Na3OsO4(OH)2 (P21/m): calculated and measured properties

Volume: calculated: r2SCAN meta-GGA 11.45 Å³/atom | lab: 11.71 Å³/atom (293 K, diffraction)